[r2SCAN+U] monoclinic Li₃LaF₆ (P2₁/m, no. 11): magnetic moment = 0.0 μB/atom
[Boltzmann equation in r2SCAN+U, with Si's mass set to 178.5] NiSiO3 (R-3), temperature: 300, mass of: Si, mass: 178.5 (remark: without scattering by spins): directionally averaged κ_L at 300 K from the r2SCAN+U phonon BTE with one element's mass altered = 19.88 W/mK, largest eigenvalue of the κ_l tensor at 300 K (Peierls–Boltzmann equation, r2SCAN+U, mass of one species rescaled) = 21.67 W/mK, smallest principal value of the lattice thermal conductivity tensor at 300 K from the Boltzmann transport equation with r²SCAN+U and a modified mass for one element = 16.32 W/mK, ratio of κ_ph in the most conductive direction to that in the least conductive at 300 K with one element assigned a different mass (BTE, r2SCAN with Hubbard U) = 1.33, directionally averaged lattice thermal conductivity of the isotopically pure crystal at 300 K from the Boltzmann transport equation using r²SCAN+U, with an altered atomic mass for one element = 20.38 W/mK, κ_lat(300 K) along the a axis from the BTE with r2SCAN+U force constants and mass substitution on one element = 21.67 W/mK
[r2SCAN] orthorhombic HfSnO₄ (Cmmm, no. 65): fixed-lattice temperature coefficient of the bandgap dE_g/dT around 300 K using r2SCAN phonons = -0.388 meV/K
[r2SCAN] BiSb3 (P21/m): shear modulus G = 19 GPa, Young's modulus = 47 GPa
[r2SCAN] rhombohedral CsBa₂Pd₂Si₁₅ (R3, no. 146): shear modulus G = 34 GPa, Young's modulus = 90 GPa
[r2SCANh] monoclinic Na₂BiTi₂TaO₃F₁₂ (Cc, no. 9): theoretical band gap = 5.0 eV
[r2SCAN] rhombohedral Hf₄CuAl₄C₇ (R3̄m, no. 166): mass density = 8.30 g/cc, cohesive energy = 6.66 eV atom⁻¹, DOS(E_F) = 0.09 per eV per atom
[perturbation theory (r2SCAN)] tetragonal CuGaSnTe₄ (I4̄, no. 82), temperature: 600, bands: hse06, carriers: electrons, doping: 19: optical dielectric constant (AMSET input) = 12.1
[r2SCAN] tetragonal GeS₂ (I4̄2d, no. 122): E_form = -0.4 eV atom⁻¹ [experiment: GeS2 (P21/c): formation enthalpy -125 kJ/mol (at 298 K, by fluorine bomb calorimetry)]
[r2SCAN+U] cubic Ra₂CaWO₆ (Fm3̄m, no. 225): E_form = -3.0 eV atom⁻¹
[evGW0 from r2SCAN] orthorhombic NaGaTe₂ (Pna2₁, no. 33): lowest direct quasiparticle bandgap at the evGW₀ level = 2.98 eV
[r2SCAN] cubic SiN₂ (Pa3̄, no. 205): atomic volume = 7 Å3/atom
[r2SCAN, for the best-conducting or the mean polarisation] tetragonal Y₂BiThO₄ (P4/mmm, no. 123): ħω_p of the lowest plasmon (most conductive polarisation or polarisation average) = 2.03 eV
[Boltzmann equation in PET-MAD, on a structure that the potential relaxed and DFT didn't] CaOs2O6 (P-31m), temperature: 300, grain: 50: ratio of coherences' conductivity κ_C to total lattice thermal conductivity at 300 K (Boltzmann equation, machine-learned force field) = 2.77 %, fractional four-phonon scattering rate Γ_4/Γ_tot of heat-carrying phonons at 300 K from the Boltzmann transport equation (BTE) using an ML interatomic potential = 6.8 %, κ-weighted median phonon MFP (MLIP, BTE, 300 K) = 19.6 nm, κ_ph(300 K) along a from Boltzmann transport with a machine-learned force field = 8.55 W/mK, lattice thermal conductivity along the b axis at 300 K from the Boltzmann transport equation with a machine-learning potential = 8.55 W/mK, MLIP-based BTE lattice thermal conductivity along c at 300 K = 3.00 W/mK
[r2SCAN] orthorhombic Pt₃Ge₂ (Cmcm, no. 63): B_0 = 188 GPa
[r2SCAN] orthorhombic KNaMg₂H₂F₄ (0 0 1) surface (Immm, no. 71): surface energy = 0.6 J/m2
[PBEsol] tetragonal BaCu₃AuTe₂ (1 0 3) surface (P4/nmm, no. 129): surface energy = 0.5 J/m2
[HSE06] trigonal Mg₂AsI₃Br₄ (P3̄, no. 147): E_form = -1.1 eV atom⁻¹
[r2SCAN+rVV10] GeOsS (Pmn21): shear modulus G = 132 GPa, Young's modulus = 318 GPa
[r2SCAN+rVV10] monoclinic IrSiS (P2₁/c, no. 14), temperature: 300: lattice contribution to the c-axis thermal conductivity at 300 K from Boltzmann transport theory at the r2SCAN level = 32.33 W/mK
[r2SCAN+rVV10] InGaSe2 (P-6m2), (0001) surface: surface energy = 0.1 J/m2
[DD-RSH-CAM with spin-orbit coupling] tetragonal KNaCuAsS₄ (I4̄, no. 82): theoretical smallest vertical gap relative to the band gap E_g, both from DD-RSH-CAM = 0.12 eV
[r2SCAN] tetragonal RbBaYWO₆ (P4₂/mmc, no. 131): magnetic moment = 0.0 μB/atom
[a fit to the RPA's screening (on r2SCAN's bands)] RhNbO4 (I41md): screening wavenumber = 1.44 Å⁻¹
[PBEsol] Ta6InSb (Pm-3): E_form = 0.0 eV atom⁻¹
[r2SCAN] trigonal K₃Na₄Mn₁₂Ga₄As₁₂Te₄ (101̄2) surface (P3̄m1, no. 164): surface energy = 0.6 J/m2
[r2SCAN] tetragonal Nb₅BeSi₂ (I4/mcm, no. 140): E_form = -0.5 eV atom⁻¹
[perturbation theory (r2SCAN)] KGaSb4 (Pnma), temperature: 600, bands: hse06, carriers: holes, doping: 19: optical dielectric constant (AMSET input) = 11.5
[Meep, on r2SCAN] Ta6Nb4O7 (P4/mmm): photomask dense-line image contrast = 94.5 %, mask's best-focus shift between two pitches = 6.9 nm
[r2SCAN] orthorhombic YTcRu (0 2 1) surface (Cmcm, no. 63): E_vac − E_F = 3.2 eV
[r2SCAN+rVV10] Ni3In2Se (P-6m2) (remark: the magnetic order is undecided): magnetic moment = 0.0 μB/atom
[r2SCAN+DMFT at 600 K, paramagnetic, with an assumed rate for phonons] cubic RbRu₂O₆ (Fd3̄m, no. 227), double counting: following, bands: r2scan, kelvin: 600: ρ_DMFT(600 K) = 176 μΩ cm